Computed values

cubic Laves phase Ni2La, element: Ni by r2SCAN, initial state alone → mean initial-state Ni 2p3/2 core-level binding energy 852.62 eV, span of 2p3/2 core-level energies over all nickel sites without final-state effects 0.00 eV
triclinic Li3N3O8 in P1, no. 1 by r2SCAN+D4 → crystal density 2.22 g/cm^3
monoclinic ordered GeBr0.5Cl1.5 in Pc, no. 7 by HSE06 → calculated lowest direct bandgap 3.70 eV
trigonal strontium metaniobate in P-3, no. 147 by HSE06 → calculated band gap 5.57 eV [measured: SrNb2O6 (P21/c): band gap = 4.18 eV (powder, UV-vis diffuse reflectance absorption edge)]
rhombohedral Tl2MgC2O6 in R-3m, no. 166 by HSE06, of the electrons alone, at long wavelengths → birefringence Δn 0.179, optical index n 1.760
trigonal lithium hexafluorosilicate in P312, no. 149 by r²SCAN → crystal density 2.97 g/cm^3, E_hull (compound itself excluded from the hull) 22 meV atom⁻¹, atomisation energy per atom 4.82 eV atom⁻¹ [measured: Li2SiF6 (hexagonal, P321): density = 2.8 g/cm³]
GaAsO4 in I-4 by r²SCAN → maximum zone-center phonon frequency without the nonanalytic correction 921 1/cm, position of the strongest Raman peak 399 1/cm, scattering efficiency S of the strongest band at Raman shifts above 50 cm⁻¹ 198.1 10⁻⁹ per cm and steradian, differential Raman cross-section per unit volume summed over all non-LO lines above 50 cm⁻¹ 317.2 10⁻⁹ per cm and steradian, integrated intensity of the strongest Raman peak relative to the total above 50 cm⁻¹ (LO modes excluded) 62 %
orthorhombic HgLi2Na5 in Pmma, no. 51 by r2SCAN, from the optical spectrum → free-carrier plasma energy 4.33 eV
tetragonal Hg5As2Br4 in I-4, no. 82 by r2SCAN+rVV10 → mean atomic volume 32.7 Å³ per atom
monoclinic AcCBr in C2/m, no. 12 by r2SCAN+rVV10 → E_f -1.25 eV atom⁻¹
rutile magnesium fluoride by PBE0 → mean atomic volume 11.0 Å³ per atom [measured: volume = 10.87 Å³/atom (diffraction)]
LiRuPdGe in Pnma by r²SCAN → E_f -0.44 eV atom⁻¹
TlPSe2S in Cmmm by r2SCAN+rVV10 (remark: without LO-TO splitting) → highest Γ-point phonon frequency 540 1/cm
orthorhombic Ir2Ni4Lu3B3 in C222, no. 21 by r2SCAN, from the Fermi surface → ⟨ħω_p⟩ 1.97 eV
tetragonal CuRuLiSi in P4/nmm, no. 129 by PBEsol → net magnetic moment μ 0.00 μ_B/atom
triclinic UBa2Na2O2S4 in P-1, no. 2 by r2SCAN+rVV10 (remark: without LO-TO splitting) → highest Γ-point phonon frequency 683 1/cm